Simulation summary

Compound & Space group & Case & Method & Remark & Result & expt. \\
\hline
ScAlO3 & R-3c & - & SevenNet-l3i5 (machine-learned potential) & doubtful: the cell is unstable against strain in DFT & elastic tensor component C$_{11}$ -1819 GPa; elastic tensor component C$_{12}$ 2415 GPa; elastic tensor component C$_{13}$ 95.90 GPa; elastic tensor component C$_{33}$ 298.5 GPa; elastic tensor component C$_{44}$ 11.88 GPa & - \\
Al$_{2}$S$_{3}$ (aluminium sulfide) & Cc, #9 & - & HSE06 & - & computed maximum gap around the Fermi energy 3.905 eV; computed gap between the highest occupied and lowest unoccupied levels 3.905 eV & Al2S3 (P61): band gap 4.1 eV \\
Hg$_{2}$ZnTe$_{3}$ & C2, #5 & Zn$_\text{Te}^{0}$ center (2-fold site), 24-atom simulation cell, with respect to the elemental phases & r²SCAN & - & E$_{f}$ 1.40 eV & - \\
TaNbSe8 & P422 & (110) surface, 12.5 Å film & LDA & - & electron work function 4.17 eV & - \\
Al$_{3}$B$_{5}$As$_{8}$ & Cm, #8 & Si$_\text{B}$ center (site 1 of 5), 10% Si doping & r²SCAN & - & electronic density of states near the Fermi level (within about 0.4 eV) 0.109 states/eV per atom & - \\
GaF3 & R-3c & - & HSE06 & - & computed band gap 6.89 eV & band gap 9.8 eV \\
Rb$_{2}$S (rubidium sulphide) & - & thin (111)-oriented layer, thickness t ≈ 9 Å & WC & - & CBM depth below vacuum 0.33 eV & - \\
rock-salt titanium mononitride & - & S$_\text{N}$ center, on 1 of 16 sublattice sites & PW91 & - & electronic density of states near the Fermi level (within about 0.4 eV) 0.425 states/eV per atom & - \\
GaAlO$_{3}$ & R3m, #160 & two-dimensional crystal, number of layers: 1 & LDA & - & computed band gap 1.57 eV & GaAlO3 (alloy, R-3c): band gap 6.45 eV (film, XPS energy-loss onset) \\
WGe$_{2}$ (tungsten digermanide) & I4/mmm, #139 & (100)-oriented surface, 11.6 Å slab & GGA-PBEsol & - & avg. NN distance r$_{NN}$ 2.640 Å; film thickness (nucleus to nucleus) 10.04 Å; shortest nearest-neighbor distance 2.552 Å & - \\
ordered TiNb$_{0.5}$Ta$_{0.5}$Al$_{4}$ & Cm, #8 & - & PET-OMAD-S (machine-learned potential) & - & formation enthalpy -0.37 eV/atom & - \\
tetragonal tungsten disilicide & - & (001)-oriented surface, 15.6 Å slab & AM05 & doubtful: it includes the strain energy of another functional's geometry & specific surface energy 2.85 J m⁻² & - \\
TaWSe$_{4}$ & P$\bar{3}$m1, #164 & - & r2SCAN+rVV10 & - & electronic density of states near the Fermi level (within about 0.4 eV) 0.340 states/eV per atom & - \\
MoW$_{2}$N$_{3}$ & R32, #155 & V$_\text{N}^{0}$ center, 24-site supercell & r²SCAN & - & average outward displacement of the defect's nearest neighbors -0.031 Å; maximum atomic displacement in the host lattice 0.055 Å & - \\
InBNP & R3m, #160 & (11$\bar{2}$0)-oriented surface, 6.8 Å slab & GGA-PBEsol & doubtful: it includes the strain energy of another functional's geometry & specific surface energy 1.11 J m⁻² & - \\
ordered Ta$_{0.5}$Nb$_{0.5}$N & P$\bar{6}$m2, #187 & (11$\bar{2}$0)-oriented surface, 7.3 Å slab & vdW-DF-cx & doubtful: it includes the strain energy of another functional's geometry & specific surface energy 3.70 J m⁻² & - \\